With PBE+D3(BJ), we obtain for a neutral W vacancy in WS2 (P63/mmc) (under -1.5% of biaxial strain in the (0001) plane, 24-atom cell) (remark: doubtful) a net spin moment of the cell of 0.002 μB.
With LDA, we obtain for a rocksalt AlN(110) slab (17.2 Å thick film) an electron affinity of 3.56 eV. When AlN (P63mc) is measured, the electron affinity is 1.9 eV.
Calculations on the (110) surface of rock-salt ScN (Fm-3m) (4.7 Å film) with PBE yield a density of states within about 0.2 eV of the Fermi level of 0.257 states/eV per atom.
Calculations on a sheet of copper tungsten sulfide (Cu2WS4) (P-42m, no. 111) (1 monolayer) with HSE06 yield a theoretical smallest direct gap of 2.880 eV.
With r2SCAN, we obtain for a c-BP(110) slab (20.8 Å thick film) an ionization energy of 5.67 eV.
With LDA, we obtain for Au substituting for Zn in chalcopyrite ZnSnP2 (I-42d) (1 in 8) a lattice constant a of 5.560 Å, a lattice constant c of 11.25 Å, a mean distance from the doped site to its 4 nearest neighbours of 2.387 Å and a change in volume per atom of 0.518 %.
Calculations on the (001) surface of rock-salt VC (Fm-3m) (12.5 Å film) with SevenNet-l3i5 (machine-learned potential) yield a surface energy of 1.51 J/m2. Experimentally, VC (Fm-3m) has a mean surface energy of 1.35 J/m².
With PBE, we obtain for a substitutional silicon impurity at the phosphorus site (site 4 of 5) in In6P5As (P1, no. 1) (1 of 10 replaced) (remark: doubtful) a substitution energy of 1.55 eV.
Calculations on an intermetallic PtCu4(001) slab (Immm, no. 71) (13.2 Å thick film) with MEAM (force field) yield a surface energy of 1.37 J/m2.
With r2SCAN, we obtain for a neutral Ti-on-Au antisite in beta-Ti3Au (Pm-3n) (32-atom cell) a density of states within about 0.4 eV of the Fermi level of 1.164 states/eV per atom.
Calculations on a neutral indium monovacancy in indium aluminum arsenide (In2AlAs3) (I-4m2, no. 119) (pure-element reservoirs, 30-atom supercell) with r2SCAN yield a defect formation energy of 4.00 eV.
With PBE, we obtain for rhombohedral GeTe a volume of 27.9 Å³/atom. In the lab, GeTe (Fm-3m) shows a volume of 27.27 Å³/atom (diffraction).
With PBE, we obtain for a face-centered cubic Pd(110) slab (7.0 Å thick film) a mean distance to the nearest neighbour of 2.705 Å, a distance between the film's outermost nuclei of 5.388 Å and a shortest distance between two atoms of 2.694 Å.
With r2SCAN, we obtain for Tl2VCS (P-6m2, no. 187) a density of states within about 0.2 eV of the Fermi level of 0.108 states/eV per atom, a spin polarisation near the Fermi level of 25.00 % and a largest spin moment on one atom of 1.130 μB.
With PBEsol, we obtain for TaVN2 (P-6m2) a lowest optical phonon at the zone centre (negative if imaginary) of 230.1 cm⁻¹.
Calculations on Al substituting for Sn (site 4 of 4) in Sn4S7Te (P3m1) (25% Al) with PBE+D3(BJ) yield a density of states within about 0.4 eV of the Fermi level of 0.316 states/eV per atom.